Simulation summary

h-BN (space group P63/mmc), under 4 GPa pressure by r2SCAN+rVV10 => wavenumber of the lowest-lying optical phonon at the Brillouin zone centre (negative if imaginary) 76.20 cm^-1, κl,avg (300 K) 321.5 W/m-K, lattice thermal conductivity κ⊥ (normal to c) at room temperature 471.5 W/m-K, lattice thermal conductivity (κxx + κyy + κzz)/3 at room temperature with one isotope per element 394.9 W/m-K; vs measured: BN (P63/mmc) at ambient pressure: thermal conductivity = 420 W/(m K) (in the basal plane, 295 K, time-domain thermoreflectance); BN (hexagonal, P63/mmc) at ambient pressure: thermal conductivity = 57 W/(m K) (ceramic, 298 K)
Nb2Ta2AsN3 (space group Pmm2), -1.6% (001) biaxial strain by DFT-r2SCAN => maximum first-shell N–neighbour separation r_max 2.310 Å, strain component in the direction normal to (001) 1.083 %
PdSrP (space group P-6m2) by DFT-PBEsol => calculated energy gap 0.00 eV
ordered Si0.5Ge0.5O2 (space group Pnc2) by r2SCAN+D3(BJ)-ATM => static εr 12.1
Rb4H3Cl (space group Pm-3m) by DFT-PBEsol => static εr 10.5
TiAg3NaS4 (space group P-43m) by DFT-PBEsol (remark: doubtful: two programs disagree under PBEsol) => mean atomic volume 23.2 Å3/atom
Zr3SSe5 (space group P3m1), +2% (0001) biaxial strain by HSE06+D3(BJ) => wavenumber of the lowest-lying optical phonon at the Brillouin zone centre (negative if imaginary) 27.42 cm^-1
MgBeGe2As4 (space group I-42m) by BEEF-vdW => heat of formation -0.17 eV atom⁻¹